DFT results

Hf3NbN4 (I4/mmm, No. 139) by PBEsol => B0 294 GPa
Y2Zr2Ir4AlGa (C222, No. 21) by HISS (remark: doubtful: the cell and its end members may not have kept one structure) => mixing energy relative to YZrIr2Al and YZrIr2Ga in the I-4m2 structure 0.733 meV atom⁻¹
YNiZn4 (R3m, No. 160) by PBEsol (remark: doubtful: the cell is unstable against strain in DFT) => single-crystal elastic constant C11 127.7 GPa, single-crystal elastic constant C12 98.24 GPa, single-crystal elastic constant C13 70.82 GPa, single-crystal elastic constant C33 178.4 GPa, single-crystal elastic constant C44 2.98 GPa
V4Mo (R-3m), at 12 GPa by PBEsol (remark: without LO-TO splitting) => top zone-centre optical mode 291 1/cm
MoW3N8 (P-6m2, No. 187) by PBEsol => ⟨ε∞⟩ 13.98, direction-averaged n(0) 3.739
BaMgSe2 (Cmcm), on the lattice of BaMgS2 by PBEsol => computed min. direct gap 1.595 eV
AlBNP (Pmm2), +2.4% uniaxial strain along [001] by PBEsol => computed bandgap energy 0.00 eV
In3Al2N5 (R3m, No. 160) by r2SCAN => cell volume per atom 13.5 Å³/atom
K2SeS (P63mc) by PBEsol => B0 17 GPa
Li2AcAlTe3S (Cm) by r2SCAN => ⟨ε∞⟩ 6.411, direction-averaged n(0) 2.532
TiTe3 (P4/mmm) by r2SCAN => cell volume per atom 28.9 Å³/atom
Mg2AgGaTe4 (I-42m, No. 121) by r2SCAN => direction-averaged hole mass mh (harmonic mean) 0.390 mₑ, isotropic shear modulus μ (Hill approximation) 15.13 GPa, Hill-averaged Young's modulus 40.46 GPa, single-crystal elastic constant C11 54.11 GPa, single-crystal elastic constant C12 35.01 GPa
HfSiO4 (I41/amd), -2% uniaxial strain along [110] by r2SCAN => lowest q = 0 optical phonon frequency ν_opt (minus sign if imaginary) 138.9 1/cm, directionally averaged lattice thermal conductivity κL at 300 K 20.53 W/mK, lattice contribution to the thermal conductivity normal to the c axis at 300 K 20.09 W/mK, c-axis lattice thermal conductivity at 300 K 21.40 W/mK, average lattice thermal conductivity of the isotopically pure crystal at 300 K 20.66 W/mK; vs lab value: unstrained HfSiO4 (I41/amd): thermal conductivity 13.3 W/(m K) (polycrystal, 97.6% dense, 303 K, laser flash and hot disk), thermal conductivity 11 W/(m K) (polycrystal, 295 K)
CaBi (P63/mmc, No. 194), +1.6% biaxial strain in the (0001) plane, other dimensions held by LDA => density of states N(E) averaged over approximately EF ± 0.2 eV 0.337 states/eV per atom, mean Fermi velocity ⟨vF⟩ 7.603 10⁵ m/s, average in-plane stress (tensile positive) 1.411 GPa
Ba2CdBi2 (Cmc21) by HSE06 => cell volume per atom 40.2 Å³/atom
Cd2Hg2ZnS5 (Cm) by revPBE0 => computed min. direct gap 2.147 eV
Nb4InC2O (P-6m2, No. 187) by SevenNet-l3i5 (machine-learned potential) => single-crystal elastic constant C44 52.06 GPa, νH 0.350, aggregate compressional wave velocity VP 6.032 km s⁻¹, polycrystalline transverse sound velocity 2.894 km s⁻¹, ΘD (elastic) 401.3 K
Ra2SrBr6 (P-62m, No. 189), on the lattice of Ba2SrBr6 by PBE0 => computed bandgap energy 5.51 eV
Ti3Pt4 (I4/mmm, No. 139) by HSE06 => density of states N(E) averaged over approximately EF ± 0.2 eV 0.443 states/eV per atom
Ti2RhPtAl2 (P-6m2, No. 187) by PBEsol => cell volume per atom 14.7 Å³/atom
TaNiCu2 (P4/mmm) by rev-vdW-DF2 => computed bandgap energy 0.00 eV
CoCu4 (C2/m, No. 12) by LDA => magnetic moment 0.28 μB/atom
AgHgPS4 (Pc, No. 7) by r²SCAN+SOC (remark: doubtful: it includes the strain energy of another functional's geometry) => E_f -0.30 eV/atom
ZrAl2Si (I4/mmm) by PET-OMAD-S (machine-learned potential) => cell volume per atom 16.5 Å³/atom